Calculated properties

Task: estimate the HSE06 result for HfScRh2Cu2Si4 (C222).
Answer: formation energy -0.8 eV per atom

Task: estimate the PBEsol result for B4N2AsP (Pm) (remark: doubtful: the cell and its end members may not have kept one structure).
Answer: energy of mixing from B2NP and B2NAs in the Pmn21 structure 6.201 meV/atom

Q: What does SevenNet-0 (machine-learned potential) give for La2Al3Si (Pmm2)?
A: The volume is 24 Å³ per atom.

Q: What does DD-r2SCANH give for Hf2ZrSe6 (R-3)?
A: The computed smallest direct gap is 1.921 eV.

Q: What does r2SCAN give for MnCo3 (R-3m)?
A: The lowest optical phonon at the zone centre (negative if imaginary) is 102.1 cm⁻¹.

Task: estimate the rVV10 result for W2TiMoTe8 (P-6m2) (-0.75% [11-20] uniaxial strain) (remark: without LO-TO splitting).
Answer: highest zone-center phonon 266 cm⁻¹

Task: estimate the HSE06 result for Ga2In2AlN5 (R-3m) (remark: without LO-TO splitting).
Answer: highest zone-center phonon 703 cm⁻¹

Q: What does WC give for Ca4PCl5 (C2/m) (-1% uniaxial strain along [100])?
A: The volume is 27 Å³ per atom.

Q: What does HSE06 give for CsRbGeBrCl3 (Imm2)?
A: The highest zone-centre vibration of the computed cell is 208.3 cm⁻¹.

Q: What does AFQMC give for Rb2NaAlH6 (Fm-3m)?
A: The cohesive energy is 2.389 eV/atom.

Q: What does PET-OMat-S (machine-learned potential) give for Al7P5Sb2 (R3m) (remark: without LO-TO splitting)?
A: The highest zone-center phonon is 436 cm⁻¹.

Task: estimate the PBEsol result for GaAg3 (Pm-3m).
Answer: density of states within about 0.2 eV of the Fermi level 0.309 states/eV per atom

Task: estimate the HISS result for Y2Zr2Ir4AlGa (C222).
Answer: computed band gap 0.0 eV

Task: estimate the r2SCAN+SOC result for Ti4C3N (Cmmm).
Answer: formation energy -1.3 eV per atom

Q: What does PBEsol give for TiAg2Ga (P63/mmc)?
A: The volume is 17 Å³ per atom.

Q: What does r2SCAN give for PbTiF6 (Fm-3m) (remark: without LO-TO splitting)?
A: The highest zone-center phonon is 633 cm⁻¹.

Task: estimate the PBEsol result for In3Al2P5 (Imm2).
Answer: longitudinal speed of sound in a polycrystal 5.599 km/s, transverse speed of sound in a polycrystal 3.061 km/s and elastic Debye temperature 356.1 K

Q: What does r2SCAN give for Na7TaO6 (R3)?
A: The computed smallest direct gap is 3.463 eV.

Q: What does PBEsol give for BaSrZnMoO6 (F-43m)?
A: The lowest optical phonon at the zone centre (negative if imaginary) is -95.14 cm⁻¹, the mean electronic relative permittivity is 5.354, the long-wavelength refractive index (mean over directions) is 2.314 and the birefringence (extraordinary less ordinary index) is 0.000.

Task: estimate the HSE06 result for ZrSi3C4 (P-4m2) (same cell size and shape as TiSi3C4).
Answer: mean distance to the nearest neighbour 1.892 Å and mean distance from the Zr site to its 4 nearest neighbours 2.098 Å

Q: What does r2SCAN give for MgCd4ZnTe6 (P3m1)?
A: The formation energy is -0.6 eV per atom.

Q: What does PET-MAD-S 1.6 (machine-learned potential) give for KTl2InF4 (Pm)?
A: The highest zone-centre vibration of the computed cell is 291.6 cm⁻¹.

Experimentally, HgTe (zinc blende, F-43m) has a highest zone-centre phonon of 116 cm⁻¹ (film, 1.5 K, resonant Raman scattering).
Task: estimate the PBEsol result for HgTe (F-43m) (+3% uniaxial strain along [111]) (remark: without LO-TO splitting).
Answer: highest zone-center phonon 107 cm⁻¹

Q: What does HSEsol give for RuIr (P4/nmm) (on the lattice of RuNi)?
A: The computed band gap is 0.0 eV.